At the MACE-MPA-0+D3(BJ) (machine-learned potential) level, C₃H₃IN₂O₃ [P2₁/m] (at a pressure of 3 GPa) shows an average volume per atom of 12.0 Å³ per atom.

According to SevenNet-0 (machine-learned potential), MgPb₂GeS₄ [Pmm2] has an average volume per atom of 23.4 Å³ per atom.

At the TM level, Co₂W [Fd-3m] (remark: doubtful) shows an average volume per atom of 11.8 Å³ per atom.

At the PET-OMat-S (machine-learned potential) level, Y2Co5P2 [P4/mmm] shows an average volume per atom of 14.2 Å³ per atom.

According to DFT-r2SCAN, cubic GeTe [Fm-3m] has an average volume per atom of 26.7 Å³ per atom. Experiment gives it a volume of 27.16 Å³/atom (diffraction).

At the DFT-HSE06 level, PdCaSe₂O₆ [C2/c] shows an average volume per atom of 15.0 Å³ per atom.

At the DFT-PBEsol level, NbVMo4 [P21/m] (-1.2% biaxial strain in the (001) plane) shows an average volume per atom of 15.1 Å³ per atom.

At the MS0 level, Pd₂Te [P6₃/mmc] shows an average volume per atom of 18.9 Å³ per atom.

At the PET-MAD-S 1.6 (machine-learned potential) level, SrTaNO2 [Pmc21] (-1% uniaxial strain along [010]) shows an average volume per atom of 13.2 Å³ per atom.

At the PET-OMat-S (machine-learned potential) level, CoRhCaP₂ [I-4m2] shows an average volume per atom of 15.1 Å³ per atom.

At the DFT-PBEsol level, TiMo3 [Fm-3m] (+2% biaxial strain in the (111) plane) shows an average volume per atom of 15.5 Å³ per atom.

At the rVV10 level, C₁₀H₁₁NTe [P-1] shows an average volume per atom of 10.4 Å³ per atom. Measurements on it find a volume of 11.24 Å³/atom (294 K, diffraction).

At the PET-OMat-S (machine-learned potential) level, PdRhZr₄P₂ [Pm] shows an average volume per atom of 18.1 Å³ per atom.

At the r²SCAN-L level, IrBaK₂O₅ [Immm] (at a pressure of 8 GPa) shows an average volume per atom of 14.6 Å³ per atom.

According to DFT-r2SCAN, CoAl3 [P63/mmc] (+2.25% uniaxial strain along [0001]) has an average volume per atom of 14.0 Å³ per atom.

According to DFT (LDA), SbSeI [Pnma] (+2.25% (001) biaxial strain) has an average volume per atom of 30.2 Å³ per atom. As measured, unstrained SbSeI (Pnma) has a volume of 31.15 Å³/atom (diffraction).